{"compound": "HfNbGe₂O₈", "space_group": "I4̄", "method": "GGA-PBE", "density [g/cm³]": 7.198, "mean distance to the nearest neighbour [Å]": 1.877, "lattice constant a [Å]": 4.916, "lattice constant c [Å]": 10.40, "mean distance from the Nb site to its 8 nearest neighbours [Å]": 2.165}
{"compound": "Mg₃ZnO₄", "space_group": "Pm3̄m", "method": "GGA-PBE", "density [g/cm³]": 4.306, "mean distance to the nearest neighbour [Å]": 2.136, "lattice constant a [Å]": 4.273, "shortest distance from Zn to another atom [Å]": 2.136}
{"compound": "CdCr₂Se₄ spinel", "method": "GGA-PBE", "density [g/cm³]": 5.517, "mean distance to the nearest neighbour [Å]": 2.570, "lattice constant a [Å]": 10.86, "mean distance from the Cd site to its 4 nearest neighbours [Å]": 2.647, "experiment": "density 5.675 g/cm³ (spinel, 298 K), a = 10.721 Å (spinel)"}
{"compound": "Sr3Sn2O7", "space_group": "I4/mmm", "method": "r²SCAN", "density [g/cm³]": 5.958, "mean distance to the nearest neighbour [Å]": 2.166, "lattice constant a [Å]": 4.063, "lattice constant c [Å]": 20.67, "mean distance from the Sn site to its 6 nearest neighbours [Å]": 2.036}
{"compound": "Mn₂SbBr", "space_group": "R3m", "method": "rev-vdW-DF2", "density [g/cm³]": 5.756, "mean distance to the nearest neighbour [Å]": 2.543, "lattice constant a [Å]": 3.723, "lattice constant c [Å]": 22.46, "mean distance from the Sb site to its 4 nearest neighbours [Å]": 2.661}
{"compound": "TiPtPd₂Ge₂", "space_group": "P2/m", "method": "GGA-PBE", "density [g/cm³]": 10.60, "mean distance to the nearest neighbour [Å]": 2.646, "lattice constant a [Å]": 5.912, "lattice constant b [Å]": 4.035, "lattice constant c [Å]": 8.416, "β of the conventional cell [°]": 110.3}
{"compound": "Ta₃BiN₄O₄", "space_group": "Cm", "method": "r²SCAN", "density [g/cm³]": 8.471, "mean distance to the nearest neighbour [Å]": 1.959, "lattice constant a [Å]": 13.39, "lattice constant b [Å]": 3.850, "lattice constant c [Å]": 6.946, "β of the conventional cell [°]": 107.4}
{"compound": "Ge₂Ga₂Te₅", "space_group": "P3̄m1", "method": "rVV10", "density [g/cm³]": 5.961, "mean distance to the nearest neighbour [Å]": 2.884, "lattice constant a [Å]": 4.198, "lattice constant c [Å]": 16.84, "mean distance from the Te site to its first shell of neighbours [Å]": 2.985}
{"compound": "NbP", "space_group": "P6₃mc", "method": "GGA-PBE", "density [g/cm³]": 5.231, "mean distance to the nearest neighbour [Å]": 2.417, "lattice constant a [Å]": 3.442, "lattice constant c [Å]": 7.664, "mean distance from the P site to its 4 nearest neighbours [Å]": 2.434, "experiment": "NbP (tetragonal, I41md): density 6.5 g/cm³ (298 K)"}
{"compound": "CuZnSn2O6", "space_group": "R3", "method": "GGA-PBE", "density [g/cm³]": 6.476, "mean distance to the nearest neighbour [Å]": 2.065, "lattice constant a [Å]": 5.371, "lattice constant c [Å]": 14.24, "mean distance from the Cu site to its 6 nearest neighbours [Å]": 2.158}
{"compound": "MnCoPt", "space_group": "I4mm", "method": "GGA-PBEsol", "density [g/cm³]": 13.58}
{"compound": "cubic double perovskite Sr₂ZnMoO₆", "system": "+1.5% (110) biaxial strain", "method": "GGA-PBEsol", "density [g/cm³]": 5.702, "mean distance to the nearest neighbour [Å]": 2.097, "shortest distance from O to its first shell of neighbours [Å]": 1.909, "longest distance from O to its first shell of neighbours [Å]": 2.095, "strain normal to the (110) plane [%]": -1.214}
{"compound": "K₃NbO₈", "space_group": "I4̄2m", "method": "GGA-PBE", "density [g/cm³]": 2.938, "mean distance to the nearest neighbour [Å]": 1.851, "lattice constant a [Å]": 6.884, "lattice constant c [Å]": 8.066, "mean distance from the K site to its first shell of neighbours [Å]": 2.984, "experiment": "a = 6.803 Å (powder X-ray diffraction)"}
{"compound": "TiMo", "space_group": "Cmmm", "method": "LDA", "density [g/cm³]": 7.955, "mean distance to the nearest neighbour [Å]": 2.608, "lattice constant a [Å]": 3.100, "lattice constant b [Å]": 4.618, "lattice constant c [Å]": 4.194, "mean distance from the Mo site to its 8 nearest neighbours [Å]": 2.694}
{"compound": "B2 TiAl", "space_group": "Pm-3m", "method": "r²SCAN", "density [g/cm³]": 3.895, "mean distance to the nearest neighbour [Å]": 2.747, "lattice constant a [Å]": 3.172, "shortest distance from Al to another atom [Å]": 2.747, "experiment": "TiAl (P4/mmm): density 3.8 g/cm³ (stoichiometric binary)"}
{"compound": "In₂O₃", "space_group": "P3̄m1", "method": "GGA-PBEsol", "density [g/cm³]": 7.474, "mean distance to the nearest neighbour [Å]": 2.157, "lattice constant a [Å]": 3.419, "lattice constant c [Å]": 6.093, "mean distance from the In site to its 7 nearest neighbours [Å]": 2.304, "experiment": "In2O3 (bcc, Ia-3): density 7.18 g/cm³"}
{"compound": "Ca₂BiTaO₆", "space_group": "I4/m", "method": "GGA-PBE", "density [g/cm³]": 6.502, "mean distance to the nearest neighbour [Å]": 2.128, "lattice constant a [Å]": 5.839, "lattice constant c [Å]": 8.482, "mean distance from the Ta site to its 6 nearest neighbours [Å]": 1.999}
{"compound": "CsNa₃Se₆", "space_group": "Cm", "method": "GGA-PBEsol", "density [g/cm³]": 4.113, "mean distance to the nearest neighbour [Å]": 2.681, "lattice constant a [Å]": 9.873, "lattice constant b [Å]": 7.382, "lattice constant c [Å]": 7.633, "β of the conventional cell [°]": 101.3}
{"compound": "SnHgSeTe", "space_group": "R3m", "method": "rev-vdW-DF2", "density [g/cm³]": 7.912, "mean distance to the nearest neighbour [Å]": 2.989, "lattice constant a [Å]": 4.288, "lattice constant c [Å]": 20.80, "mean distance from the Hg site to its 6 nearest neighbours [Å]": 3.019}
{"compound": "YScAlN₃", "space_group": "P3m1", "method": "GGA-PBE", "density [g/cm³]": 4.867, "mean distance to the nearest neighbour [Å]": 2.229, "lattice constant a [Å]": 3.207, "lattice constant c [Å]": 7.771, "mean distance from the Al site to its 6 nearest neighbours [Å]": 2.166}
{"compound": "MgZn₂Se₃", "space_group": "P3m1", "method": "GGA-PBE", "density [g/cm³]": 4.386, "mean distance to the nearest neighbour [Å]": 2.503, "lattice constant a [Å]": 4.113, "lattice constant c [Å]": 20.26, "mean distance from the Se site to its 4 nearest neighbours [Å]": 2.524}
{"compound": "CsZnCl₃", "space_group": "R3̄m", "method": "GGA-PBEsol", "density [g/cm³]": 3.930, "mean distance to the nearest neighbour [Å]": 2.674, "lattice constant a [Å]": 7.109, "lattice constant c [Å]": 26.47, "mean distance from the Zn site to its 6 nearest neighbours [Å]": 2.457}
{"compound": "RuZr₂N₃", "space_group": "P3̄m1", "method": "GGA-PBE", "density [g/cm³]": 8.042, "mean distance to the nearest neighbour [Å]": 2.219, "lattice constant a [Å]": 3.290, "lattice constant c [Å]": 7.173, "mean distance from the Ru site to its 6 nearest neighbours [Å]": 2.153}
{"compound": "bcc Li", "method": "GGA-PBEsol", "density [g/cm³]": 0.572, "mean distance to the nearest neighbour [Å]": 2.969, "lattice constant a [Å]": 3.428, "mean distance from the Li site to its 8 nearest neighbours [Å]": 2.969, "experiment": "density 0.534 g/cm³ (bc cubic, 293 K), a = 3.47 Å (bcc)"}